Calculated properties

crystal  space group  case  functional  remark  result  experiment
cubic ZnK2MgF6  Fm-3m  -  r2SCAN+D4  -  calculated VBM–CBM gap 6.59 eV  -
orthorhombic Sc3SiTe2  Immm  -  rev-vdW-DF2  -  enthalpy of formation -1.15 eV/atom  -
trigonal TiHf2S2Se4  P3m1  (0001)-plane biaxial strain: -3%  rev-vdW-DF2  -  average DOS within approximately ±0.2 eV of the Fermi level 0.176 states/eV per atom  -
tetragonal Sn2Ag5  P4/mmm  -  WC  doubtful: it includes the strain energy of another functional's geometry  enthalpy of formation 0.08 eV/atom  -
CaZnP  C2/m  -  r2SCAN0  -  cell volume per atom 21.2 Å^3/atom  -
Ta3NbCo4Ge4  P-43m  -  rVV10  -  calculated smallest direct gap 1.431 eV  -
Sc2CrAuC  P4/mmm  at 4 GPa  SevenNet-0 (machine-learned potential)  -  frequency of the lowest Γ-point optical mode (negative values denote imaginary frequencies) 45.81 cm-1  -
cubic ZrY3O  Pm-3m  -  DFT (r2SCAN)  -  enthalpy of formation -1.18 eV/atom  -
rhombohedral InCsS2  R-3m  -  hybrid DFT (HSE06)  -  calculated smallest direct gap 3.016 eV  -
SbAsSSe2  C2/m  -  rVV10  -  enthalpy of formation -0.22 eV/atom  -
tetragonal Pt3Nb  P4/mmm  -  PBEsol+DMFT  -  maximum PM-phase persistent d-shell moment 0.071 μB; largest unscreened (instantaneous) d-shell local moment 1.710 μB; QP mass enhancement 1.033  -
tetragonal InFrO2  I-42d  [100] axis strained uniaxially by +2%  DFT (LDA)  -  calculated VBM–CBM gap 1.54 eV  -
chalcopyrite magnesium silicon arsenide  -  at 2 gigapascals  TASK  -  calculated smallest direct gap 2.031 eV  MgSiAs2 (I-42d) at ambient pressure: band gap = 1.83 eV
NiAs-type aluminum phosphide  P63/mmc  -  TM  -  average DOS within approximately ±0.2 eV of the Fermi level 0.155 states/eV per atom; average Fermi velocity 5.903 10⁵ m/s  -
orthorhombic Al4NP3  Amm2  -  DFT-PBEsol  -  enthalpy of formation -0.59 eV/atom  -
monoclinic In2H2O2SeS  Pm  -  SevenNet-0 (machine-learned potential)  -  enthalpy of formation -0.99 eV/atom  -
tetragonal Cu3YP  I4mm  -  hybrid DFT (HSE06)  -  enthalpy of formation -0.59 eV/atom  -
tetragonal Ru2ZnB2  P4/mbm  -  DFT (r2SCAN)  -  cell volume per atom 10.2 Å^3/atom  -
rhombohedral NiIrSi4  R-3m  -  PET-OMat-S (machine-learned potential)  -  polycrystalline shear modulus in the Voigt-Reuss-Hill approximation 33.18 GPa; aggregate Young's modulus Y (VRH) 93.01 GPa; elastic tensor component C11 195.5 GPa; elastic tensor component C12 131.6 GPa; elastic tensor component C13 137.4 GPa; elastic tensor component C33 213.9 GPa  -
orthorhombic GeAsSe  Pnna  [010] axis strained uniaxially by +2.25%  r2SCAN+D3(BJ)  -  cell parameter a 5.023 Å; lattice parameter b 10.41 Å; cell parameter along the c axis 11.89 Å; crystallographic density D_x 4.837 g/cm^3; avg. NN distance r_NN 2.396 Å; shortest As nearest-neighbour distance 2.461 Å  GeAsSe (Pnna): a = 5.062, b = 10.117, c = 11.687 Å (diffraction, on the paper's own axes); unstrained GeAsSe (Pnna): density = 5.03 g/cm³ (X-ray density, X-ray diffraction)
orthorhombic Ga5As4Sb  Imm2  -  hybrid DFT (HSE06)  -  calculated VBM–CBM gap 0.91 eV  -
triclinic Sn2Zn2Cu4Se7S  P1  at 3 gigapascals  hybrid DFT (HSE06)  -  calculated smallest direct gap 0.863 eV  -
In5P2As2Sb  Cm  +1.6% uniaxial strain along [100], other dimensions held  PET-OMAD-S (machine-learned potential)  -  E_strain 2.256 meV per atom; applied uniaxial stress (σ > 0 for tension) 1.564 GPa  -
Mg6ZnAl  Amm2  -  DFT (r2SCAN)  -  cell parameter a 4.895 Å; lattice parameter b 6.373 Å; cell parameter along the c axis 10.43 Å; crystallographic density D_x 2.432 g/cm^3; avg. NN distance r_NN 3.010 Å  -